| compound | space group | system | theory | remark | result | experimental value |
|---|---|---|---|---|---|---|
| La₄GeAsTe₂ | P2/m, #10 | - | DFT-HSE06 | - | mean density of states in a window of roughly ±0.2 eV centred on EF 0.282 states/eV per atom; shear modulus (VRH average) 36.13 GPa; E_Hill 90.41 GPa; Hill-averaged Poisson ratio 0.251; longitudinal wave velocity of the polycrystalline aggregate 4.184 km s⁻¹; transverse wave speed cT in a polycrystalline solid 2.412 km s⁻¹ | - |
| NiFe₇ | Pmmm, #47 | - | EAM (force field) | - | softest optical mode frequency at q = 0 (negative if unstable) 63.22 cm⁻¹ | - |
| HgPb₃Se₂Te₂ | Amm2, #38 | - | GAM | doubtful: it includes the strain energy of another functional's geometry | formation enthalpy -0.2 eV/atom | - |
| Pt₂FeB | Pnma, #62 | on the lattice of FeCo2B | DFT-r2SCAN | - | mean density of states in a window of roughly ±0.4 eV centred on EF 0.513 states/eV per atom; electron spin polarization in an energy window around EF -28.52 %; maximum spin magnetic moment on a single atom 2.091 μB | - |
| C2N4O4S3 | C2/c | at 1.5 GPa | HSE06+D3 | - | V/N 14 Å³/atom | C2N4O4S3 (C2/c) at ambient pressure: volume 15.61 Å³/atom (293 K, diffraction) |
| Ag₃PdLa₄ | Pmm2, #25 | - | DFT-HSE06 | without LO-TO splitting | ω_max(Γ) 125 cm⁻¹ | - |
| Rh₅Ca | P6/mmm, #191 | - | DFT (LDA) | doubtful: it includes the strain energy of another functional's geometry | formation enthalpy 0.0 eV/atom | - |
| ordered In₀.₅Ga₀.₅Sb | P3m1, #156 | - | DFT-r2SCAN | without LO-TO splitting | ω_max(Γ) 208 cm⁻¹ | - |